DFT results

tetragonal perovskite TiPbO₃ was studied in hybrid DFT (HSE06), where its theoretical minimum direct band gap equals 3.914 eV.

Within DFT (PBEsol), KAuO2 in Cmcm (on the lattice of KCuO2) is found to have a theoretical minimum direct band gap of 2.188 eV.

ZnCdMg₂O₄ in P3m1 (+2.25% shear strain between [1-100] and [0001]) was studied in PBE0@PBE, where its theoretical minimum direct band gap equals 3.139 eV.

HfSiC2 in R3m was studied in DFT-LDA, where its theoretical minimum direct band gap equals 1.196 eV.

Within HSE06@PBE, ZrPCl in P3m1 (-0.8% biaxial strain in the (0001) plane) is found to have a theoretical minimum direct band gap of 2.706 eV.

As measured, unstrained TiO2 (rutile, P42/mnm) has a smallest direct gap of 3.2 eV. rutile TiO₂ in P4₂/mnm (-0.5% biaxial strain in the (001) plane) was studied in GW (G0W0@PBEsol), where its theoretical minimum direct band gap equals 3.268 eV.

As measured, ZnS (P63mc) has a band gap of 3.91 eV (2H, 2 K, gap at Gamma). 2H-ZnS (started as wurtzite) was studied in HSE06@PBE, where its theoretical minimum direct band gap equals 3.215 eV.

Zn2STe in P3m1 (-1.5% uniaxial strain along [1-100]) was studied in HSE06@PBE, where its theoretical minimum direct band gap equals 0.988 eV.

Y3ScIn2N6 in Pmmm was studied in DFT (PBEsol), where its theoretical minimum direct band gap equals 0.396 eV.

Within DFT (r2SCAN), diopside (MgCaSi₂O₆) is found to have a theoretical minimum direct band gap of 5.956 eV.

Within r²SCANh, TiHfO₄ in P2₁/c is found to have a theoretical minimum direct band gap of 3.457 eV.

CdMgTe₂ in R3m was studied in HSE06@PBE, where its theoretical minimum direct band gap equals 1.949 eV.

Al4Ga3As7 in R3m (R3m order with 43% unlike pairs) was studied in DFT-LDA, where its theoretical minimum direct band gap equals 0.694 eV.

Within DFT (PBE), ScIn₃O₆ in R3 (-2.25% biaxial strain in the (0001) plane, other dimensions held) is found to have a theoretical minimum direct band gap of 2.203 eV.

Hg₂CdTe₃ in C2 was studied in HSE06@PBE, where its theoretical minimum direct band gap equals 1.032 eV.

Ge₂SiN₄ in Pm (+3% biaxial strain in the (001) plane, other dimensions held) was studied in HSE06@PBE, where its theoretical minimum direct band gap equals 3.749 eV.

Within PBE+SOC, a nanosheet of PtS₂ (+4% biaxial strain in its plane) is found to have a theoretical minimum direct band gap of 1.581 eV.

Within PBE+D4, CdCaAsI in Pmm2 (+2% uniaxial strain along [001]) is found to have a theoretical minimum direct band gap of 1.395 eV.

Within hybrid DFT (HSE06), Rb2NiF6 in Fm-3m is found to have a theoretical minimum direct band gap of 4.242 eV.

ZnHgSSe in P3m1 was studied in GW (G0W0@PBE), where its theoretical minimum direct band gap equals 0.798 eV.

SnHf₂SiO₈ in I-4m2 (+3% biaxial strain in the (001) plane) was studied in PBE0, where its theoretical minimum direct band gap equals 6.085 eV.

Zn₂Sn₂S₃Se in P3m1 was studied in WC, where its theoretical minimum direct band gap equals 1.235 eV.

In the lab, PbSe0.5Te0.5 (alloy, Fm-3m) shows a band gap of 0.3 eV (300 K, optical gap). Within DFT-LDA, Pb2SeTe in C2/m is found to have a theoretical minimum direct band gap of 0.736 eV.

Within HSE06@PBE, ZnK₆Te₄ in P6₃mc is found to have a theoretical minimum direct band gap of 2.290 eV.

Within DFT (PBEsol), KScO2 in R-3m (-3% uniaxial strain along [1-100]) is found to have a theoretical minimum direct band gap of 4.009 eV.

NbAlO₄ in Cmmm (+1% biaxial strain in the (001) plane) was studied in rSCAN, where its theoretical minimum direct band gap equals 1.795 eV.

Within DFT (r2SCAN), AlGa₃P₄ in Cm (+2% biaxial strain in the (010) plane, other dimensions held) is found to have a theoretical minimum direct band gap of 1.975 eV.

MgIr2O4 in Fd-3m (+1% biaxial strain in the (001) plane) was studied in HSE06@PBE, where its theoretical minimum direct band gap equals 2.653 eV.

Tl2Al2SSe3 in P3m1 (-0.8% uniaxial strain along [1-100]) was studied in PBEsol+D3, where its theoretical minimum direct band gap equals 0.634 eV.

InYO₃ in R32 was studied in GW (G0W0@PBE), where its theoretical minimum direct band gap equals 4.223 eV.

Within hybrid DFT (HSE06), Cu₄Br₃Cl in Pm-3m (remark: doubtful: the step to a band edge, which was taken from another method's bands, may not hold here) is found to have a theoretical minimum direct band gap of 3.428 eV.

In₃Ru in P4₂/mnm was studied in optB88-vdW, where its theoretical minimum direct band gap equals 0.554 eV.